First-principles data

Sr₃CaBr₈ (space group I4/mmm, No. 139), +1.5% uniaxial strain along [001] by DFT-HSE06 (remark: without LO-TO splitting) => highest Γ-point phonon frequency 151 cm-1
SiO2 (space group P21) by DFT-r2SCAN (remark: without LO-TO splitting) => highest Γ-point phonon frequency 1259 cm-1; vs experiment: SiO2 (P42/mnm): highest zone-centre phonon 966.2 cm⁻¹ (Raman)
KTiO₃ (space group C2/m, No. 12), on the lattice of KHfO3 by DFT-r2SCAN (remark: without LO-TO splitting) => highest Γ-point phonon frequency 831 cm-1
ScIr₂Ga₂ (space group I4/mmm, No. 139) by vdW-DF (remark: without LO-TO splitting) => highest Γ-point phonon frequency 292 cm-1
Sr2Sc (space group R-3m) by HISS (remark: without LO-TO splitting) => highest Γ-point phonon frequency 155 cm-1
MgCuF4 (space group P21/c) by DFT-PBEsol (remark: without LO-TO splitting) => highest Γ-point phonon frequency 528 cm-1
Tl₂Pb₂S₃ (space group C2/m, No. 12) by r²SCAN+rVV10 (remark: without LO-TO splitting) => highest Γ-point phonon frequency 251 cm-1
Cd₃ZnSeTe₃ (space group R3m, No. 160), -0.75% biaxial strain in the (10-10) plane by DFT-r2SCAN (remark: without LO-TO splitting) => highest Γ-point phonon frequency 215 cm-1
Sr₂SnPbSi (space group Pm, No. 6), +2.4% biaxial strain in the (010) plane, other dimensions held by DFT-PBEsol (remark: without LO-TO splitting) => highest Γ-point phonon frequency 265 cm-1
CdHfAs2 (space group R-3m) by DFT-r2SCAN (remark: without LO-TO splitting) => highest Γ-point phonon frequency 196 cm-1
ZrTaRu₂ (space group P4/mmm, No. 123) by DFT-r2SCAN (remark: without LO-TO splitting) => highest Γ-point phonon frequency 214 cm-1
Pd6In3Mg2Ga (space group Cmmm) by DFT-r2SCAN (remark: without LO-TO splitting) => highest Γ-point phonon frequency 278 cm-1
PbSbNO2 (space group Ima2) by DFT-r2SCAN (remark: without LO-TO splitting) => highest Γ-point phonon frequency 833 cm-1
Sr₂Se₃ (space group I4₁md, No. 109), at 4 GPa by DFT-PBEsol (remark: without LO-TO splitting) => highest Γ-point phonon frequency 228 cm-1
Ca2Au3Ga (space group Pmm2) by DFT-PBEsol (remark: without LO-TO splitting) => highest Γ-point phonon frequency 210 cm-1
Sn₃SeS₅ (space group P3m1, No. 156), +0.75% biaxial strain in the (0001) plane by PET-MAD-S 1.6+D3(BJ) (machine-learned potential) (remark: without LO-TO splitting) => highest Γ-point phonon frequency 361 cm-1
gamma''-NbNi₃, +1% uniaxial strain along [001] by PET-OMat-S (machine-learned potential) (remark: without LO-TO splitting) => highest Γ-point phonon frequency 234 cm-1
Hf3Mo (space group Immm), on the lattice of Ti3Mo by DFT-r2SCAN (remark: without LO-TO splitting) => highest Γ-point phonon frequency 219 cm-1
YAuSTe (space group R3̄m, No. 166) by DFT-PBEsol (remark: without LO-TO splitting) => highest Γ-point phonon frequency 286 cm-1
Zn3TeS2 (space group I212121), +3% biaxial strain in the (001) plane, other dimensions held by DFT-PBEsol (remark: without LO-TO splitting) => highest Γ-point phonon frequency 292 cm-1
KCoO₂ (space group P4/nmm, No. 129), +1% biaxial strain in the (001) plane by PET-OMat-S (machine-learned potential) (remark: not the ground state; without LO-TO splitting) => highest Γ-point phonon frequency 749 cm-1
CsCuSe (space group Cmcm) by MACE-MPA-0+D3(BJ) (machine-learned potential) (remark: without LO-TO splitting) => highest Γ-point phonon frequency 324 cm-1
ZrPtO₄ (space group I4₁md, No. 109) by DFT-r2SCAN (remark: without LO-TO splitting) => highest Γ-point phonon frequency 765 cm-1
Mo₂SnS₂Se₄ (space group P3m1, No. 156) by rVV10 (remark: without LO-TO splitting) => highest Γ-point phonon frequency 350 cm-1